Computed values

Within SevenNet-l3i5+D3(BJ) (machine-learned potential), ScTaO4 (I-4m2, tetragonal) is found to have a G_VRH of 49.18 GPa, a Young's modulus (Voigt–Reuss–Hill average) of 135.1 GPa, an elastic modulus C11 of 379.2 GPa, an elastic modulus C12 of 100.9 GPa, an elastic modulus C13 of 127.6 GPa and an elastic modulus C33 of 195.8 GPa.
Within LDA, In2SeS (C2/m) is found to have a hole effective mass mh* harmonically averaged over directions of 0.251 m₀, a G_VRH of 20.58 GPa, a Young's modulus (Voigt–Reuss–Hill average) of 53.21 GPa and a Poisson's ratio (Hill) of 0.293.
the (010) HfZrH4 surface (C2/m, monoclinic) (5.3 Å film) was studied in r2SCAN+rVV10, where its workfunction equals 2.75 eV.
Within HSE06, the (0001) lonsdaleite Ge surface (13.4 Å film, hydrogen-capped) is found to have an E_vac − E_CBM of 4.01 eV.
the (110) α-LiFeO2-type LiInO2 surface (7.7 Å film) was studied in PBEsol, where its surface energy equals 1.52 J/m².
Within PBEsol, TiGeO4 (Imm2, orthorhombic) is found to have a cell length a of 3.717 Å, a unit cell dimension b of 5.869 Å, a lattice parameter c of 8.798 Å, a ρ of 3.193 g/cc, a mean nearest-neighbour (NN) spacing of 1.801 Å and a shortest interatomic distance d_min of 1.762 Å.
the (001) B1 HfN surface (6.7 Å film) was studied in PBEsol, where its workfunction equals 2.27 eV. In the lab, HfN (Fm-3m) shows a work function of 3.7 eV.
The (110) surface of RbCl (Pm-3m) (13.7 Å film) was studied in PBE+D3(BJ), where its E_vac − E_VBM equals 5.47 eV.
Within r2SCAN+rVV10, K6NbSbSe8 (R3) (remark: doubtful: it includes the strain energy of another functional's geometry) is found to have a formation energy of -1.16 eV/atom.
the (11-20) wurtzite InSb surface (6.9 Å film) was studied in rev-vdW-DF2, where its E_vac − E_CBM equals 4.40 eV. In the lab, InSb (phase not stated) shows an electron affinity of 4.59 eV (77 K).
Within r²SCAN, a free-standing 2D crystal of TiSe2 is found to have a density of electronic states g(E) within roughly 0.4 eV on either side of the Fermi level of 0.193 states/eV per atom.
Within PBE, orthorhombic ZnGeN2 (Pna21) is found to have an average volume per atom of 11.7 Å³/atom. As measured, it has a volume of 11.40 Å³/atom (diffraction).